WPb₂ in P6₂22 was studied in GGA-PBEsol, where its a-axis lattice constant equals 5.449 Å, its unit-cell parameter c equals 7.546 Å, its crystal density equals 15.36 g cm⁻³, its mean nearest-neighbour (NN) spacing equals 2.955 Å and its minimum nearest-neighbour distance equals 2.955 Å.

Within GGA-PBEsol, N_{O} (next to 2 Ti) in Ti₃SiO₈ in P-4m2 (1 out of 16) is found to have an a-axis lattice constant of 5.717 Å, a unit-cell parameter c of 8.266 Å, a ⟨d⟩ from the doped site to its 2 NNs of 1.874 Å and a lattice volume change on a per-atom basis of 0.835 %.

β-indium monoselenide was studied in r2SCAN+D3(BJ), where its a-axis lattice constant equals 4.021 Å and its unit-cell parameter c equals 16.95 Å. When it is measured, a = 4, c = 16.62 Å (powder, X-ray diffraction).

Within GGA-PBEsol, a (010)-oriented film of PdIn₂ (~7 Å slab cut parallel to the {100} planes of the tetragonal parent structure) is found to have an a-axis lattice constant of 3.631 Å, a b of 8.779 Å, a mean nearest-neighbour (NN) spacing of 2.813 Å and a vertical height h between the lowest and highest atoms of 5.679 Å.

Within GGA-PBE, ordered In₀.₅Ga₀.₅P₀.₅As₀.₅ in Cm is found to have an a-axis lattice constant of 15.32 Å, a b of 4.107 Å and a unit-cell parameter c of 7.171 Å.

Within GGA-PBEsol, KO₃Cl phase II in R3m is found to have an a-axis lattice constant of 5.713 Å and a unit-cell parameter c of 8.601 Å.

Within GGA-PBEsol, ScGaAs₂ in P3m1 is found to have an a-axis lattice constant of 4.109 Å, a unit-cell parameter c of 6.935 Å, a crystal density of 4.331 g cm⁻³, a mean nearest-neighbour (NN) spacing of 2.499 Å and an average bond length from Sc to its 4 closest atoms of 2.597 Å.

Zr_{In} (site 1 of 3) in ordered In₀.₆Ga₀.₄N in Cm (1 out of 9) was studied in GGA-PBEsol, where its a-axis lattice constant equals 11.31 Å, its b equals 3.374 Å, its unit-cell parameter c equals 8.326 Å, its ⟨d⟩ from the doped site to its 4 NNs equals 2.072 Å and its lattice volume change on a per-atom basis equals 0.659 %.

N substituting for O in H2NiO2 in P-3m1 (under +0.75% of biaxial strain in the (0001) plane, 8.33% N) was studied in rev-vdW-DF2, where its a-axis lattice constant equals 3.166 Å, its unit-cell parameter c equals 4.441 Å, its average distance from the dopant site to its nearest neighbor equals 1.033 Å and its lattice volume change on a per-atom basis equals 0.547 %.

SrZn₁₃ in Fm-3c was studied in GGA-PBEsol, where its a-axis lattice constant equals 12.04 Å. Measurements on it find a = 12.22 Å (NaZn13 type (D2_3)).

ordered In₀.₇₅Ga₀.₂₅As₀.₅Sb₀.₅ in Pm was studied in GGA-PBEsol, where its a-axis lattice constant equals 7.600 Å, its b equals 4.382 Å and its unit-cell parameter c equals 7.635 Å.

N_{Ge} (next to 3 Ge and 1 Sn) in ordered Sn₀.₄Si₀.₁Ge₀.₅ in R3m (x_N = 20%) was studied in r²SCAN, where its a-axis lattice constant equals 4.237 Å, its unit-cell parameter c equals 49.12 Å, its ⟨d⟩ from the doped site to its 4 NNs equals 2.394 Å and its lattice volume change on a per-atom basis equals -6.959 %.

Within GGA-PBEsol, Zr_{Cr} in rock-salt chromium nitride in Fm-3m (1 out of 16) (remark: not the ground state) is found to have an a-axis lattice constant of 4.103 Å, a ⟨d⟩ from the doped site to its 6 NNs of 2.148 Å and a lattice volume change on a per-atom basis of 3.143 %.

Within GGA-PBEsol, Cd_{Hg} in LaHg in P4/mmm (+3% equibiaxial strain parallel to (001), Cd doping level 25%) is found to have an a-axis lattice constant of 3.957 Å, a unit-cell parameter c of 3.667 Å, a ⟨d⟩ from the doped site to its 14 NNs of 3.566 Å and a lattice volume change on a per-atom basis of 0.296 %.

Within GGA-PBE, P_{C} in MgC₂ (magnesium acetylide) in I4/mmm (1 out of 16) is found to have an a-axis lattice constant of 3.578 Å, a unit-cell parameter c of 5.778 Å, an average distance from the dopant site to its nearest neighbor of 1.606 Å and a lattice volume change on a per-atom basis of -1.082 %.

Within GGA-PBE, Pt7Cu in Fm-3m is found to have an a-axis lattice constant of 7.863 Å. Experimentally, it has a = 7.789 Å (kitagohaite, Ca7Ge type, powder XRD).